DFT results

1. TaMo₃S₇Te in P3m1: HSE12s average DOS within approximately ±0.4 eV of the Fermi level 0.191 states/eV per atom
2. Au2Ga2Sn in P63/mmc, Si substituting for Ga, 1 in 12: BLYP (remark: doubtful: it includes the strain energy of another functional's geometry) ΔE_sub 0.56 eV
3. (010)-oriented Au₅Cu surface in Amm2, film 7.1 angstroms in thickness: r2SCAN average nearest-neighbor distance ⟨d_NN⟩ 2.659 Å, slab thickness between the outermost nuclei 5.824 Å, minimum nearest-neighbour distance 2.473 Å
4. MoSeTe in P6₃mc, neutral missing molybdenum atom (v_Mo), 24-atom supercell: DD-RSH-CAM (remark: doubtful) calculated largest energy gap near the Fermi level 0.275 eV, calculated energy separation between the highest filled and lowest empty states 0.275 eV
5. HfVGe in P4/nmm: r2SCAN unit cell dimension a 3.682 Å, c 7.255 Å, crystal density 10.20 g/cc, average nearest-neighbor distance ⟨d_NN⟩ 2.629 Å, minimum nearest-neighbour distance 2.578 Å
6. La₂TiRh₄Si₃ in C222, arsenic incorporated on the silicon sublattice (As_Si) (4-fold site), 1 of 9 replaced: r2SCAN ΔE_sub -0.24 eV
7. (100)-oriented SrCuSF surface in P4/nmm, film 5.8 angstroms in thickness: r2SCAN electron affinity 2.40 eV
8. (001)-oriented Sr₂Ag surface in C2/m, film 15.0 angstroms in thickness: HSE06 (remark: doubtful: it includes the strain energy of another functional's geometry) surface energy γ 0.44 J/m²
9. Cs₂MnBr₆ in Fm-3m: HSE06 unit cell dimension a 10.93 Å, crystal density 4.073 g/cc, average nearest-neighbor distance ⟨d_NN⟩ 2.779 Å, minimum nearest-neighbour distance 2.467 Å
10. Bi₂OS₂ in P4/nmm, phosphorus incorporated on the sulfur sublattice (P_S) (1-fold site), 5% P doping: rVV10 total spin moment per cell 1 μB, largest local magnetic moment (spin contribution) 0.461 μB
11. Zn₂OSe in I-42d: PBEsol direction-averaged hole mass m_h (harmonic mean) 0.244 m0
12. Pt₄Pd₅Zn₄, film, in (110) orientation,, thickness ≈ 14 Å, indices referred to the ordered cell, Au substituted for the outermost Pt: HISS average DOS within approximately ±0.2 eV of the Fermi level 0.294 states/eV per atom
13. WMo₂C₃ in P-62m, phosphorus incorporated on the carbon sublattice (P_C), 1 of 18 replaced: HISS average DOS within approximately ±0.4 eV of the Fermi level 0.111 states/eV per atom
14. Cr₂TaNbF₁₂ in I4/mmm: PET-OMat-S (machine-learned potential) (remark: doubtful: it relaxed to a cell whose proportions differ from the given one's by over 8%) atomic volume 19.1 A^3/atom
15. tin disulfide in Fd-3m, iodine incorporated on the sulfur sublattice (I_S), 1 of 32 replaced: r2SCAN (remark: doubtful) ΔE_sub 0.62 eV
16. Mg₂Zn₂Al in P4/mbm: PBEsol atomic volume 18.0 A^3/atom
17. FrTl₃I₄ in Cmmm, lead incorporated on the thallium sublattice (Pb_Tl) (site 1 of 2), 1 of 12 replaced: vdW-DF2 calculated largest energy gap near the Fermi level 2.379 eV, calculated energy separation between the highest filled and lowest empty states 0.000 eV
18. (100)-oriented Pd₄AgSn surface in C2/m, film 12.6 angstroms in thickness: HSE06 average DOS within approximately ±0.2 eV of the Fermi level 0.317 states/eV per atom
19. In₂AlAsSb₂ in Pm, neutral missing indium atom (v_In) (site 1 of 4), 24-site supercell, all Δμ = 0 relative to the elemental phases: PBEsol (remark: doubtful) formation energy 1.78 eV
20. WMo5N3 in P3m1, neutral Mo vacancy (site 1 of 5), 36-atom cell: BEEF-vdW average DOS within approximately ±0.4 eV of the Fermi level 0.614 states/eV per atom
21. Au₃Sn₃BiSb₂ in P1: HSE06 calculated band gap E_g 0.00 eV
22. (100)-oriented Pt₄CuSn surface in C2/m, film 6.6 angstroms in thickness: HSE06 (remark: doubtful: it includes the strain energy of another functional's geometry) surface energy γ 1.46 J/m²
23. Pb3SeTe2 in Pmmn, (100) surface, 6.7 Å film: r2SCAN electron affinity 4.45 eV
24. SnTaO₃ in C2: HSE06 (remark: doubtful: the gap is so narrow that the bands may be crossed or inverted) calculated band gap E_g 0.12 eV
25. NbTi2Si2C5 in P3m1, neutral C vacancy (next to 3 Nb and 1 Si), 30-atom cell, from the pure elements: PBEsol formation energy 0.55 eV
26. BaSrSnTiO₆ in F-43m: PBEsol formation enthalpy -2.80 eV/atom
27. (010)-oriented Ti₂Cu₃Al surface in Cmmm, film 6.3 angstroms in thickness: TASK magnetic moment 0.39 μB/atom
28. (101)-oriented BaLa₄ surface in I4/mmm, film 11.0 angstroms in thickness: HSEsol average DOS within approximately ±0.2 eV of the Fermi level 1.372 states/eV per atom
29. Na₂SrSnI₆ in R3, tellurium incorporated on the iodine sublattice (Te_I) (site 1 of 2), 1 of 18 replaced: r2SCAN total spin moment per cell 1 μB, largest local magnetic moment (spin contribution) 0.287 μB
30. Ta3AlC2 in P63/mmc, Mo substituting for Ta (3-fold site), 1 in 24: HSE06 ΔE_sub 1.06 eV
31. (100)-oriented Fe₂AlB₂ surface in P4/mbm, film 8.3 angstroms in thickness: PBEsol E_vac − E_F 4.97 eV
32. (110)-oriented CdZnSSe surface in Pmn2₁, film 14.0 angstroms in thickness: r2SCAN calculated minimum direct band gap 1.954 eV [experiment: Cd0.5Zn0.5S0.5Se0.5 (wurtzite, P63mc): band gap = 2.43 eV (film, 300 K, optical transmission)]